Simulation summary

Pb5CdS6 (space group C2/m)
functional: HSE06 hybrid DFT
ΔEf: -0.57 eV atom⁻¹

ZrNbSe4 (space group P2/m)
functional: MACE-MPA-0 (machine-learned potential)
remark: doubtful: it includes the strain energy of another functional's geometry
ΔEf: -1.05 eV atom⁻¹

PbCdZn6Se8 (space group P-42m)
functional: DFT (PBEsol)
ΔEf: -0.55 eV atom⁻¹

Ti3Ta3C4N2 (space group P4mm)
functional: r2SCAN+SOC
ΔEf: -1.15 eV atom⁻¹

Nb6Cu3Ag (space group Amm2)
functional: AM05
remark: doubtful: it includes the strain energy of another functional's geometry
ΔEf: 0.08 eV atom⁻¹

TiNiSi4 (space group P4/mmm)
functional: SCAN+rVV10
ΔEf: -0.36 eV atom⁻¹

SnPb2SiO8 (space group Immm)
functional: DFT (PBEsol)
ΔEf: -1.45 eV atom⁻¹

La2NiInC (space group P4/mmm)
functional: r2SCAN meta-GGA
ΔEf: -0.37 eV atom⁻¹

Ca3CuAl3Si2 (space group P-62m)
functional: DFT (PBEsol)
ΔEf: -0.44 eV atom⁻¹

Zn2Ge2PAs3 (space group C2)
functional: MACE-MPA-0+D3(BJ) (machine-learned potential)
ΔEf: -0.14 eV atom⁻¹

WIr3 (space group Pm-3m)
functional: rev-vdW-DF2
ΔEf: -0.28 eV atom⁻¹

zinc-blende cadmium monosulfide
functional: RPA@r2SCAN
ΔEf: -0.86 eV atom⁻¹
experimental value: formation enthalpy -147.6 kJ/mol (powder, 298 K, oxide melt drop solution calorimetry)

ScCu2Sn3 (space group P6/mmm)
functional: DFT-LDA
remark: doubtful: it includes the strain energy of another functional's geometry
ΔEf: 0.13 eV atom⁻¹

Co2Ni2Ga3Hg (space group Fmmm)
functional: DFT (PBEsol)
ΔEf: -0.14 eV atom⁻¹

Mo4TeSSe6 (space group Cm)
functional: BEEF-vdW
ΔEf: -0.61 eV atom⁻¹

TiHf2Ga (space group P4/mmm)
functional: vdW-DF-cx
remark: doubtful: it includes the strain energy of another functional's geometry
ΔEf: -0.27 eV atom⁻¹